First-principles data

Task: estimate the SevenNet-0 (machine-learned potential) result for NaLiNb2S6 in R32.
Answer: mean atomic volume 21.0 Å^3/atom

Q: What does MACE-MPA-0 (machine-learned potential) give for InGaAlN3 in P3m1?
A: The mean atomic volume is 12.7 Å^3/atom.

Q: What does PBEsol give for SiC in Pmm2 (biaxial ε∥ = +3%, (100) plane)?
A: The mean atomic volume is 11.0 Å^3/atom.
Experimentally, unstrained SiC (24-layer polytype, R3m) has a volume of 10.37 Å³/atom (diffraction).

Task: estimate the PBEsol result for SrMnTiSe4 in Imma (biaxial ε∥ = +1.5%, (001) plane).
Answer: mean atomic volume 25.4 Å^3/atom

Task: estimate the PET-OMat-S (machine-learned potential) result for Ga2NP in Cm.
Answer: mean atomic volume 15.9 Å^3/atom

Q: What does r²SCAN give for C40 TaSi2 (+3% [1-100] uniaxial strain)?
A: The mean atomic volume is 14.7 Å^3/atom.
When unstrained TaSi2 (P6422) is measured, the volume is 14.47 Å³/atom (diffraction).

Q: What does r²SCAN give for Sb2O5 in P2_1/c (at 5 gigapascals)?
A: The mean atomic volume is 11.1 Å^3/atom.
When Sb2O5 (C2/c) at ambient pressure is measured, the volume is 11.37 Å³/atom (diffraction).

Task: estimate the PBE result for Ni4SiGe3 in Pm (biaxial ε∥ = +1%, (001) plane).
Answer: mean atomic volume 13.5 Å^3/atom

Q: What does RPBE give for Nb in Im-3m?
A: The mean atomic volume is 18.4 Å^3/atom.
Measurements on it find a volume of 18.56 Å³/atom (diffraction).

Q: What does PBEsol give for Ga3PAsSb in P3m1 (biaxial ε∥ = -0.75%, (0001) plane)?
A: The mean atomic volume is 23.4 Å^3/atom.

Task: estimate the PBEsol result for InGaAsSb in R3m.
Answer: mean atomic volume 28.6 Å^3/atom

Q: What does MACE-MPA-0+D3(BJ) (machine-learned potential) give for Y2CdS4 thiospinel (at 1.5 gigapascals)?
A: The mean atomic volume is 24.5 Å^3/atom.

Q: What does PBE give for MgCdZn2O4 in Pm (+1% biaxial strain in the (100) plane)?
A: The mean atomic volume is 13.4 Å^3/atom.

Task: estimate the PBE result for Mn2Fe3Ni5 in P2/m (+1.5% biaxial strain in the (001) plane).
Answer: mean atomic volume 11.9 Å^3/atom

Task: estimate the PBE result for Zr4Fe4Si5P2 in I4/mmm.
Answer: mean atomic volume 14.1 Å^3/atom

Q: What does PET-MAD-S 1.6 (machine-learned potential) give for GeSiO4 in F-43m?
A: The mean atomic volume is 18.7 Å^3/atom.

Task: estimate the PBE+U result for Li2MnC2O6 in P2_1/c.
Answer: mean atomic volume 13.7 Å^3/atom

Task: estimate the PBEsol result for HgZn3S3Te in Cm.
Answer: mean atomic volume 22.6 Å^3/atom

Task: estimate the PET-OMAD-S (machine-learned potential) result for Zr3Ti4N7 in C2/m.
Answer: mean atomic volume 10.4 Å^3/atom

Task: estimate the TPSS result for cubic BaTiO3.
Answer: mean atomic volume 13.0 Å^3/atom
Experimentally, it has a volume of 12.86 Å³/atom (diffraction).

Q: What does PBE+D4 give for CaCl2 in Fm-3m?
A: The mean atomic volume is 25.0 Å^3/atom.
When CaCl2 (Pnnm) is measured, the volume is 28.09 Å³/atom (diffraction).

Q: What does PBE give for YInGaN3 in I4mm?
A: The mean atomic volume is 12.8 Å^3/atom.

Q: What does AM05 give for Cs3BrI2 in C2/m (at 3 gigapascals)?
A: The mean atomic volume is 38.8 Å^3/atom.

Q: What does rev-vdW-DF2 give for W2V2Se3Te5 in P3m1 (spin polarisation off)?
A: The mean atomic volume is 23.2 Å^3/atom.